DFT (PBEsol) gives α-MnSO4 (-1.2% (001) biaxial strain) a max. atomic spin moment ms of 4.078 μ_B, an energy difference ΔE with respect to the unstrained lattice of 1.437 meV per atom and an average in-plane stress (tensile positive) of -1.605 GPa. In the lab, unstrained MnSO4 (Cmcm) shows an ordered moment of 4.8 μB (for Mn, 4.2 K, neutron powder diffraction). HSE06 hybrid DFT predicts that SnMnLi2Se4 (I-4) (+1.5% (110) biaxial strain) has a max. atomic spin moment ms of 4.473 μ_B. HSE06 hybrid DFT predicts that Cr2Se2ClI (Pmm2) (+2% (001) biaxial strain) has a max. atomic spin moment ms of 3.165 μ_B. r2SCAN meta-GGA gives Pd5Pt2Co (I4/mmm) (magnetic moments reversed on every other (110) plane) a max. atomic spin moment ms of 2.393 μ_B. ωB97X predicts that Ni2VPO7 (Cm) (spins up-up-down) has a max. atomic spin moment ms of 1.741 μ_B and a total energy relative to the ferromagnetically initialised calculation of 0.046 meV per Ni atom. HSE06 hybrid DFT predicts that Cr2Ba3O8 (R-3m) (+1.5% (10-10) biaxial strain) has a max. atomic spin moment ms of 0.770 μ_B. HSE06 hybrid DFT gives NiO (I4/mmm) (ferromagnetic alignment) a max. atomic spin moment ms of 1.736 μ_B. In experiments on NiO (Fm-3m), the ordered moment is 1.81 μB (single crystal, for Ni, spin moment gS, neutron diffraction). r2SCAN meta-GGA gives ErPO4 (I41/amd) a max. atomic spin moment ms of 2.902 μ_B. PBEsol0 predicts that AgRuF6 (R-3) ([0001] axis strained uniaxially by -1.2%) has a max. atomic spin moment ms of 2.253 μ_B. DFT (PBEsol) gives VGdO4 (I41/amd) (-0.75% (100) biaxial strain) a max. atomic spin moment ms of 6.783 μ_B, an energy difference ΔE with respect to the unstrained lattice of 1.838 meV per atom and an average in-plane stress (tensile positive) of -2.561 GPa. r²SCAN+SOC predicts that FeKF6 (R-3) (lattice parameters set to KOsF6 values) has a max. atomic spin moment ms of 2.525 μ_B and a max. abs. orbital moment on a single atom of 0.002 μ_B. HSEsol gives infinite-layer YNiO2 (P4/mmm) (remark: doubtful) a max. atomic spin moment ms of 0.912 μ_B.